Computed values

* VCrB4 in R-3m: r2SCAN volume 7.8 Å³/atom
* V₃SiB₄ in P6̄m2: r2SCAN volume 9.2 Å³/atom
* ScV4C4 in I4/m: PBEsol volume 10.3 Å³/atom
* CsLuO2 in R-3m: r2SCAN volume 17.7 Å³/atom
* TmMg4Tl5 in P4/m: r2SCAN volume 24.1 Å³/atom
* Sn₃Mn₃NaCs₂ in P6/mmm: r2SCAN volume 39.7 Å³/atom
* Ir2MnAl in P4/mmm: r2SCAN volume 13.7 Å³/atom
* MnIrP in Pnma: r2SCAN volume 13.7 Å³/atom
* Au₂LaNa in Cmcm: PBE volume 25.8 Å³/atom
* KCdTl in Imma: r2SCAN volume 31.3 Å³/atom
* Cu₂CaO₄ in I4₁/a: PBEsol volume 10.8 Å³/atom
* Sr(OH)₂·2H₂O in Cm: r2SCAN volume 9.3 Å³/atom
* TlCsSe in C2/m: PBE volume 43.7 Å³/atom
* As₂TeSeS in P1: r2SCAN+D4 volume 28.7 Å³/atom
* PtOsHf₂Sb₂ in I4̄2d: rev-vdW-DF2 volume 21.2 Å³/atom
* MoLi₂F₆ in P4₂/mnm: PBE volume 11.7 Å³/atom; vs experimental value: volume 11.21 Å³/atom (diffraction)
* ZrSrBaO₄ in C2/m: r2SCAN volume 16.2 Å³/atom
* MgI₂O₆ in P3̄: HSE06+D3 volume 13.3 Å³/atom
* TiMgSeCl₃ in P3m1: r2SCAN+U+rVV10 volume 22.6 Å³/atom
* Sn₃O₄ in P2₁/c: r2SCAN+rVV10 volume 16.0 Å³/atom
* CdBaS₂ in Pnma: HSEsol volume 26.3 Å³/atom; vs experimental value: volume 26.38 Å³/atom (diffraction)
* VCo₂Li₃O₆ in C2: r2SCAN+U volume 8.9 Å³/atom
* KMgPO₄·H₂O in Pmn2₁: r2SCAN+rVV10 volume 10.7 Å³/atom; vs experimental value: volume 10.95 Å³/atom (224 K, diffraction)
* ZnLaCsTe₃ in Cmcm: r2SCAN volume 39.7 Å³/atom; vs experimental value: volume 37.97 Å³/atom (153 K, diffraction)
* AgCsBr₃ in I4/mmm: r2SCAN volume 32.4 Å³/atom
* TaK₃S₄ in I4̄3m: r2SCAN volume 29.2 Å³/atom; vs experimental value: TaK3S4 (Pnma): volume 29.71 Å³/atom (293 K, diffraction)
* Ga2Al4O9 in P-3c1: r2SCAN volume 8.9 Å³/atom
* GaIrNb in F4̄3m: PBE volume 18.4 Å³/atom
* IrRhMn in P4/mmm: r2SCAN volume 13.6 Å³/atom
* Pt₂IrCr in P4/mmm: r2SCAN volume 14.4 Å³/atom
* Cr3Ge in Pm-3n: r2SCAN volume 12.8 Å³/atom
* V₂Cs₆Cl₅F₇ in P4/mmm: r2SCAN+U volume 24.9 Å³/atom